Calculated properties

In<sub>3</sub>GaTeSe<sub>3</sub> (space group Pm) | HSE06 hybrid DFT | calculated band gap: 1.51 eV
TiAg2Sb (space group P4/mmm), on the lattice of TiCu2Sb | HSE06 hybrid DFT | calculated band gap: 0.00 eV
GeSe<sub>2</sub> (space group R-3m), at the lattice parameters of PtSe<sub>2</sub> | HSE06 hybrid DFT | calculated band gap: 0.00 eV [lab value: unstrained GeSe2 (amorphous): optical gap = 2.25 eV]
GeSn2Te3 (space group P-3m1) | DFT (PBEsol) | calculated band gap: 0.00 eV
ordered Si<sub>0.5</sub>Ge<sub>0.5</sub> (space group Cm), pressure: 3 GPa | HSE06 hybrid DFT | calculated band gap: 0.96 eV [lab value: Si0.5Ge0.5 (alloy, amorphous): optical gap = 1.43 eV (film, hydrogenated a-Si,Ge:H, about 50 at.% Ge, magnetron sputtered, Tauc plot)]
ZrIr<sub>2</sub>As<sub>2</sub> (space group I4/mmm), at the lattice parameters of ZrCo<sub>2</sub>As<sub>2</sub> | HSE06 hybrid DFT | calculated band gap: 0.00 eV
VTa<sub>2</sub>N<sub>3</sub> (space group R32), at the lattice parameters of VW<sub>2</sub>N<sub>3</sub> | HSE12 | calculated band gap: 0.00 eV
Nb<sub>8</sub>Ni<sub>3</sub>Ru (space group C2/m) | r2SCAN meta-GGA | calculated band gap: 0.00 eV
CdPbPAs (space group I212121), on the lattice of CdSnPAs | PBEsol+D3(BJ) | calculated band gap: 0.00 eV
YSc<sub>5</sub>WO<sub>12</sub> (space group P1) | DFT (PBEsol) | calculated band gap: 3.25 eV
γ′-Ni<sub>3</sub>Al (space group Pm-3m) | optB86b-vdW+SOC | calculated band gap: 0.00 eV [lab value: band gap = 0 eV (Cu3Au type, a metal, no gap)]
Sb<sub>2</sub>S<sub>2</sub>Se (space group R-3m) | HSE06+D3 | calculated band gap: 0.99 eV [lab value: Sb2S2Se (alloy, Pnma): band gap = 1.42 eV (film, optical transmission)]
HfV<sub>2</sub>Rh<sub>9</sub> (space group P-3m1), +1.6% (0001) biaxial strain | vdW-DF | calculated band gap: 0.00 eV
Au<sub>3</sub>Zn<sub>2</sub>Al (space group Cmmm), pressure: 2.5 GPa | DFT (PBEsol) | calculated band gap: 0.00 eV
LaN<sub>2</sub> (space group C2/c) | HSE06 hybrid DFT | calculated band gap: 0.00 eV
Ti<sub>4</sub>C<sub>2</sub>SiSn (space group P-6m2) | r2SCAN meta-GGA | calculated band gap: 0.00 eV